Computed values

* rhombohedral CdGa₄Sb₄S [R3m], +1.6% uniaxial strain along [11-20]: DFT (r2SCAN) strain energy Es 1.738 meV atom⁻¹, uniaxial stress (tension positive) 1.293 GPa
* tetragonal CaNi₂As₂ [P4/nmm], -1.5% biaxial strain in the (001) plane: DFT (PBEsol) strain energy Es 3.694 meV atom⁻¹, mean biaxial stress (tension positive) -2.273 GPa
* monoclinic TaCoIrAl₅ [P2], P2 order: MACE-MPA-0 (machine-learned potential) average volume per atom 14.4 Å3/atom
* rhombohedral AgF₂H [R3̄m]: GW (G₀W₀@PBE) calculated bandgap 4.55 eV
* orthorhombic Mn₂C [Pnnm], +0.8% uniaxial strain along [010]: DFT (PBEsol) net magnetization 1.01 μB per atom
* tetragonal Ti₅WPt₄ [P4/mmm]: DFT (PBEsol) heat of formation -0.71 eV/atom
* monoclinic PtCo₂CuRuAl₅ [Cm], +3% uniaxial strain along [010]: SevenNet-l3i5 (machine-learned potential) average volume per atom 14.3 Å3/atom
* monoclinic SiC₇ [Cm]: DFT (r2SCAN) average nearest-neighbor distance at the 4-coordinate C site 1.632 Å
* hexagonal nickel nitride: optB88-vdW mean density of states in a window of roughly ±0.2 eV centred on EF 0.604 states/eV per atom
* orthorhombic C₈H₆Br₂N₂ [Pca2₁]: r²SCAN+D3(BJ) heat of formation -0.09 eV/atom
* monoclinic GeF₄ (germanium tetrafluoride) [C2/c], +1% biaxial strain in the (010) plane: HSE06+D3 calculated bandgap 8.32 eV
* orthorhombic La₂NiSb [Pnma], +2% uniaxial strain along [001]: hybrid DFT (HSE06) calculated bandgap 0.00 eV
* tetragonal Mo₃Re₅ [P4/mmm]: PET-OMat-S (machine-learned potential) minimum optical phonon frequency ω_min at the Γ point (imaginary modes negative) -102.5 1/cm
* HfTiSi4 [F222], -2.4% biaxial strain in the (001) plane: DFT (PBEsol) (remark: doubtful) strain energy Es 20.23 meV atom⁻¹
* rhombohedral In₆GaP₂Sb₅ [R3m], at 6 GPa: DFT (r2SCAN) average volume per atom 28.7 Å3/atom
* zircon-type LuCrO₄, spins alternating (001) planes: DFT (r2SCAN) average volume per atom 12.8 Å3/atom; vs measured: LuCrO4 (I41/amd): volume 12.76 Å³/atom (diffraction)
* orthorhombic KCaNb₂O₆ [Cmmm]: DFT (r2SCAN) average volume per atom 12.7 Å3/atom
* rhombohedral MgGeN₂ (magnesium germanium nitride) [R3̄m]: hybrid DFT (HSE06) lattice constant a 2.950 Å, unit cell dimension c 14.86 Å, density 5.560 g/cm3, mean nearest-neighbour distance 2.067 Å, shortest bond length from Ge to its first coordination sphere 2.026 Å, longest Ge–neighbour distance in the first coordination sphere 2.026 Å; vs measured: MgGeN2 (Pna21): density 4.41 g/cm³ (X-ray density, X-ray powder diffraction)
* trigonal Tl₂S (thallium(I) sulfide) [P3̄m1], on the lattice of Tl2Se: DFT (r2SCAN) mean nearest-neighbour distance 3.001 Å, average nearest-neighbor distance at the 6-coordinate S site 3.001 Å
* trigonal Zr₃Ti₂S₇Se₃ [P3m1]: HSE06+D3(BJ) calculated bandgap 0.35 eV
* hexagonal TiO (titanium monoxide) [P6̄2m]: DFT (LDA) mean density of states in a window of roughly ±0.2 eV centred on EF 0.178 states/eV per atom
* orthorhombic Bi₂SeO₆ [Ccce]: DFT (r2SCAN) photon energy at which the absorption coefficient reaches 10 μm⁻¹ 3.982 eV, reflectivity at 589 nm 16.78 %, index of refraction at 589 nm 2.388, optical extinction coefficient at a wavelength of 589 nm 0.000, index of refraction at 193 nm 2.387, optical extinction coefficient at a wavelength of 193 nm 1.379
* cubic BaSrInSbO₆ [F4̄3m]: DFT (PBEsol) heat of formation -2.21 eV/atom
* FeIr2 [P-3m1], spins parallel: AM05 calculated bandgap 0.00 eV